First-principles data

Al2NP (#115) by LDA → elastic Debye temperature 641.0 K
Ru3Rh (#187) by GGA-PBE → volume 13.9 Å³/atom
Föppl-structure LiO, ε_biax = -1.5% in the (11-20) plane by GGA-PBE → calculated smallest direct gap 2.312 eV; vs measured: unstrained LiO (P63/mmc): optical gap 3.0 eV (powder, 295 K, UV/Vis diffuse reflectance)
MgCNi3 (#221) by PW91 → density of states within about 0.2 eV of the Fermi level 0.861 states/eV per atom
B2 AuMg (Pm-3m) by r²SCAN → density of states within about 0.2 eV of the Fermi level 0.263 states/eV per atom, mean Fermi velocity 13.67 10⁵ m/s, Drude plasma energy (mean over directions) 8.991 eV, resistivity times mean free path, ρλ (mean over directions) 8.839 10⁻¹⁶ Ω m²
BeZnSe2 (#160), under biaxial strain of +1.5% in the (0001) plane, other dimensions fixed by PBE0@PBE → calculated smallest direct gap 4.022 eV
SrZn2Sb2 (P-3m1), +3% biaxial strain in the (0001) plane by GGA-PBE (remark: doubtful) → density of states within about 0.2 eV of the Fermi level 0.073 states/eV per atom
Y2ZnCu (#225) by LDA (VWN) (remark: doubtful) → density of states within about 0.4 eV of the Fermi level 0.861 states/eV per atom
KYTe2 (#166), same cell size and shape as KLaTe2 by LAK → hole mass (harmonic mean over directions) 0.540 m_e
GeC7 (#215) by GGA-PBE → energy of mixing from Ge and C in the Fd-3m structure 718.6 meV/atom
BePd2 (I4/mmm) by PET-OMAD-S (machine-learned potential) → shear modulus (Hill average) 71.11 GPa, Young's modulus (Hill average) 188.9 GPa, elastic constant C11 322.0 GPa, elastic constant C12 102.4 GPa, elastic constant C13 135.4 GPa, elastic constant C33 263.1 GPa
CdCl2 (#166), +1.6% strain applied along the [11-20] axis by PET-MAD-S 1.6+D3(BJ) (machine-learned potential) → volume 24.8 Å³/atom; vs measured: unstrained CdCl2 (R-3m): volume 24.94 Å³/atom (diffraction)